Computed values

Task: estimate the r²SCAN+SOC result for Zr2RuPt3Si4 (P-4m2) (at 15 GPa).
Answer: near-Fermi-level density of states (DOS, window half-width ≈ 0.2 eV) 0.307 states/eV per atom

Q: What does LDA give for Sr12Si3GeO4 (Pm)?
A: The calculated VBM–CBM gap is 0.2 eV.

Task: estimate the GGA-PBEsol result for In2Ga2N3As (P3m1) (+0.8% uniaxial strain along [0001]).
Answer: mean atomic volume 16 Å^3/atom

Task: estimate the rSCAN result for AuRbC2 (P4/mmm).
Answer: mean atomic volume 26 Å^3/atom

Q: What does PBEsol+SOC give for Fe3Zn2Ge (R-3m) (moments aligned in the same direction)?
A: The magnetic moment is 1.0 μB/atom.

Q: What does MACE-MPA-0 (machine-learned potential) give for NiLaAs2 (P4/nmm)?
A: The formation enthalpy is -0.9 eV atom⁻¹.

Q: What does MACE-MPA-0 (machine-learned potential) give for AgScS2 (P3m1)?
A: The frequency of the lowest Γ-point optical mode (negative values denote imaginary frequencies) is 49.78 1/cm.

Q: What does r²SCAN give for VMo2WO8 (P2/m)?
A: The formation enthalpy is -2.2 eV atom⁻¹.

Task: estimate the HSE result for Fe5Pt4Ni (Pmmm).
Answer: magnetic moment 1.9 μB/atom

Task: estimate the TASK result for ordered Ga0.8Al0.2P (I-4m2) (under 4.5 GPa pressure).
Answer: calculated smallest valence-to-conduction band gap at the same k-point 2.254 eV

Task: estimate the GGA-PBEsol result for CoTe (I-4m2).
Answer: mean atomic volume 22 Å^3/atom

Task: estimate the r²SCAN result for NiPd2Pt2Co3 (P-4m2).
Answer: formation enthalpy -0.1 eV atom⁻¹

Q: What does GGA-PBEsol give for AlPt (R-3m)?
A: The Debye temperature from elastic constants is 304.3 K.

Task: estimate the PET-OMat-S (machine-learned potential) result for PbCdCu2Te4 (I-42m).
Answer: mean atomic volume 32 Å^3/atom

Task: estimate the optB88-vdW result for Al2Ru (Cmcm).
Answer: formation enthalpy -0.6 eV atom⁻¹

Q: What does LDA give for MgGeO3 (P4mm)?
A: The calculated smallest valence-to-conduction band gap at the same k-point is 2.569 eV.
When MgGeO3 (Pbca) is measured, the optical gap is 5.68 eV (polycrystal, 295 K, diffuse reflectance).

Q: What does MVS give for Kr (R-3m)?
A: The median energy of optical transitions is 14.64 eV.

Q: What does EAM (force field) give for Pt2NiFe (P-1)?
A: The mean atomic volume is 13 Å^3/atom.

Q: What does GGA-PBEsol give for Mn2Cl2BrI (Cm) (moments aligned in the same direction)?
A: The largest local magnetic moment (spin contribution) is 4.568 Bohr magnetons.

Q: What does GGA-PBEsol give for YLuTi2O7 (C2) (remark: doubtful)?
A: The electron effective mass m* is 2.57 m_e.

Q: What does r²SCAN+D3(BJ) give for C6H10Te6 (C2) (under 6 GPa pressure)?
A: The near-Fermi-level density of states (DOS, window half-width ≈ 0.4 eV) is 0.149 states/eV per atom.

Task: estimate the SG4 result for Hg4PbMg2Se7 (R3m).
Answer: calculated VBM–CBM gap 0.0 eV

Task: estimate the HSE result for AlIn4P4Sb (Imm2) (under 4 GPa pressure).
Answer: calculated VBM–CBM gap 1.3 eV

Q: What does PBEsol+DMFT give for Ni2Fe2CoMn (P2/m) (using the MnCoPt2Ni2 cell parameters)?
A: The long-time d-shell moment in the paramagnet (maximum over sites) is 3.495 Bohr magnetons and the largest instantaneous d-shell magnetic moment is 3.664 Bohr magnetons.